{"formula": "LaTi2PdIr", "sg": "I4mm", "xc": "DFT-LDA", "volume [Å³/atom]": 19.4}
{"formula": "rock salt TiC", "xc": "r2SCAN meta-GGA", "volume [Å³/atom]": 10.1, "experiment": "volume = 10.13 Å³/atom (diffraction)"}
{"formula": "Ru3Pt", "sg": "Pm-3m", "xc": "DFT (PBEsol)", "volume [Å³/atom]": 13.7}
{"formula": "LiBSe2", "sg": "I-42d", "case": "at 1.5 GPa", "xc": "BLYP", "volume [Å³/atom]": 18.3}
{"formula": "YCuSSe", "sg": "P3m1", "xc": "MS1", "volume [Å³/atom]": 21.9}
{"formula": "MoPt2Zn", "sg": "P4/mmm", "xc": "AM05", "volume [Å³/atom]": 14.4}
{"formula": "V2Mn", "sg": "I4/mmm", "xc": "MS-B86bl", "volume [Å³/atom]": 12.2}
{"formula": "Ca2Sn3O8", "sg": "C2/m", "xc": "PET-OMAD-S (machine-learned potential)", "volume [Å³/atom]": 13.8}
{"formula": "V5Ni", "sg": "Cmmm", "xc": "vdW-DF3-opt1", "volume [Å³/atom]": 12.4}
{"formula": "YNiGe2", "sg": "R-3m", "xc": "HSE06 hybrid DFT", "volume [Å³/atom]": 17.6}
{"formula": "Sn2HfSiO8", "sg": "C2/m", "xc": "r2SCAN meta-GGA", "volume [Å³/atom]": 11.0}
{"formula": "Zr2NbAuN", "sg": "P4/mmm", "xc": "MACE-MPA-0 (machine-learned potential)", "volume [Å³/atom]": 16.7}